Calculated properties

CsCl-type RuSi (Pm-3m), +1.12% shear strain between [110] and [001]
functional: GGA-PBEsol
DOS within ~0.2 eV of E_F: 0.113 states/eV per atom
total energy per atom referenced to zero strain: 0.407 meV per atom
shear stress component: 0.975 GPa

Li2SrI4 (C2/m)
functional: LC-ωPBE
remark: without LO-TO splitting
highest-frequency Γ mode without LO–TO splitting: 315 cm-1

cubic Hf3N4 (I-43d), uniaxial [110] strain of +3%
functional: PET-MAD-S 1.6 (machine-learned potential)
remark: without LO-TO splitting
highest-frequency Γ mode without LO–TO splitting: 679 cm-1

GaBr2I (P6_3/mmc)
functional: GGA-PBEsol
remark: without LO-TO splitting
highest-frequency Γ mode without LO–TO splitting: 201 cm-1

Be2Cd2STe3 (P-4m2), using the Be2Zn2STe3 cell parameters
functional: HSE
calculated direct band gap: 1.807 eV

CdPbTe2 (R3m)
functional: GGA-PBEsol
calculated E_gap: 0.67 eV

Cs2KNaOI2 (Immm), +2.4% (001) biaxial strain, out-of-plane dimension fixed
functional: r²SCAN
remark: without LO-TO splitting
highest-frequency Γ mode without LO–TO splitting: 280 cm-1

Mg2ScAu (F-43m)
functional: HSE
remark: without LO-TO splitting
highest-frequency Γ mode without LO–TO splitting: 283 cm-1

Cu2SnGeO6 (Pmm2)
functional: rVV10
remark: not the ground state
net magnetization: 0.19 μB per atom

Li4SrAs2 (R-3m)
functional: BEEF-vdW
formation enthalpy: -0.87 eV per atom

Ta2TiSnS8 (P-1)
functional: rVV10
formation enthalpy: -1.02 eV per atom

ordered In0.5Al0.5Sb (R3m), +1.5% (0001) biaxial strain, out-of-plane dimension fixed
functional: B3PW91
calculated E_gap: 1.18 eV

ordered HgSe0.8Te0.2 (R3m)
functional: r2SCAN+SOC
average volume per atom: 30.4 Å³/atom

BaCdTe2 (I-4m2)
functional: SevenNet-l3i5 (machine-learned potential)
bulk modulus K: 30 GPa

K2TlPO4 (Imm2)
functional: MACE-MPA-0 (machine-learned potential)
remark: without LO-TO splitting
highest-frequency Γ mode without LO–TO splitting: 949 cm-1

ZnAl2S4 (P-42m)
functional: MS2
average volume per atom: 20.4 Å³/atom
lab value: ZnAl2S4 (Fd-3m): volume = 17.88 Å³/atom (diffraction)